Computed values

formula & symmetry & system & experiment & functional & remark & calculated energy gap [eV] \\
\hline
PdAuPtSn2 & P3m1 & on the lattice of PdAuNiSn2 & - & r2SCAN+rVV10 & - & 0.00 \\
delafossite CuGaO2 & R-3m & at 7.5 GPa & CuGaO2 (R-3m) at ambient pressure: band gap 2.55 eV (powder, optical absorption) & r2SCANh & - & 2.33 \\
Ba$_2$SrWO$_6$ & #225 & constrained to the Ba$_2$CaWO$_6$ lattice & - & GW (G₀W₀@PBEsol) & - & 4.51 \\
LiAgGa$_2$S$_4$ & #121 & - & - & evGW0@r2SCAN & - & 3.02 \\
Na$_3$H$_2$F & #164 & - & - & DFT-HSE06 & - & 4.80 \\
Zr$_4$CoAg & #123 & - & - & r2SCAN+rVV10 & - & 0.00 \\
K$_2$PbSTe & #11 & - & - & DFT-r2SCAN & - & 1.43 \\
CuGaW$_2$O$_6$ & #146 & biaxial ε$_∥$ = +1.6%, (0001) plane & - & DFT-HSE06 & - & 0.00 \\
VBiO$_5$ & #15 & biaxial ε$_∥$ = -0.75%, (001) plane & - & AM05+U & - & 1.05 \\
PbSi3C3Sn & Pm & +1% biaxial strain in the (001) plane & - & DFT-HSE06 & - & 0.00 \\
TaMn$_4$Ru & #216 & biaxial ε$_∥$ = +1%, (111) plane & - & HISS & doubtful: the cell isn't fully relaxed & 0.00 \\
SnSe & P3m1 & +2.4% biaxial strain in the (0001) plane & unstrained SnSe (orthorhombic distorted rocksalt): band gap 0.9 eV & LAK & doubtful: the gap is so narrow that the bands may be crossed or inverted & 0.12 \\
MgIn$_2$Se$_4$ & #82 & - & - & DFT-HSE06 & - & 2.30 \\
RbCaAt3 & P63/mmc & - & - & LDA (VWN) & - & 2.16 \\
SiGe$_7$ & #146 & - & - & WC & - & 0.00 \\
MgZn2Cl6 & C2/m & on the lattice of MgCd2Cl6 & - & RS-DDH & - & 6.79 \\